Computed values

## La4RhAg2In intermetallic (space group R-3m, No. 166), +3% biaxial strain parallel to (0001), zero out-of-plane strain
DFT (r2SCAN) results
mean distance to the nearest neighbour: 3.131 Å
shortest distance from Ag to its first shell of neighbours: 3.222 Å
longest distance from Ag to its first shell of neighbours: 4.070 Å

## lanthanum cobalt nitride (La2CoN3) (space group Immm, No. 71)
DFT-PBEsol results
density of states within about 0.2 eV of the Fermi level: 0.652 states/eV per atom
spin polarisation near the Fermi level: -51.34 %
largest spin moment on one atom: 1.177 μB

## LaMn2 intermetallic (space group Fd-3m, No. 227)
hybrid DFT (HSE06) results
remark: not the ground state
density of states within about 0.2 eV of the Fermi level: 0.907 states/eV per atom
spin polarisation near the Fermi level: -7.70 %
largest spin moment on one atom: 4.605 μB

## CuAgC4N6 (space group Amm2, No. 38), +2% biaxial strain parallel to (001)
PET-OMat-S (machine-learned potential) results
remark: doubtful: it relaxed to a cell whose proportions differ from the given one's by over 8%
volume: 18.4 Å³ per atom

## C16H14IN3O2 (space group P1, No. 1)
PBEsol+D3(BJ) results
theoretical band gap: 2.91 eV

## PbHgSSe (space group P3m1, No. 156)
hybrid DFT (HSE06) results
theoretical band gap: 1.17 eV

## C5H4Br2OS2 (space group C2/c, No. 15)
rVV10 results
hole mass (harmonic mean over directions): 0.997 m_e

## Al5InNP3As2 (space group Pm)
SOGGA11 results
lowest optical phonon at the zone centre (negative if imaginary): 48.34 cm⁻¹

## zirconium(IV) nitride (space group Fd-3m, No. 227)
DFT-PBEsol results
volume: 13.4 Å³ per atom
measured: Zr3N4 (I-43d): volume 10.94 Å³/atom (diffraction)

## sodium hydrosulfide (space group P4/nmm, No. 129)
SevenNet-l3i5+D3(BJ) (machine-learned potential) results
volume: 18.5 Å³ per atom

## tantalum disulfide (space group R-3m, No. 166), uniaxial strain ε = +3.6% along [11-20]
r2SCAN+D3(BJ) results
lattice constant c: 35.64 Å
density: 6.803 g/cm³
mean distance to the nearest neighbour: 2.461 Å
shortest distance from S to its first shell of neighbours: 2.461 Å
longest distance from S to its first shell of neighbours: 2.480 Å
mean transverse strain: -0.712 %
measured: unstrained TaS2 (delta, R-3m): a = 3.34, c = 35.94 Å; unstrained TaS2 (phase not stated): density 6.86 g/cm³

## zinc metavanadate (space group C2, No. 5)
DFT-PBEsol results
remark: doubtful: the cell's symmetry or starting geometry may have kept it from a lower structure
lattice constant a: 9.797 Å
lattice constant b: 3.614 Å
lattice constant c: 6.724 Å
density: 3.699 g/cm³
mean distance to the nearest neighbour: 1.734 Å
β of the conventional cell: 96.82 °
measured: density 4.35 g/cm³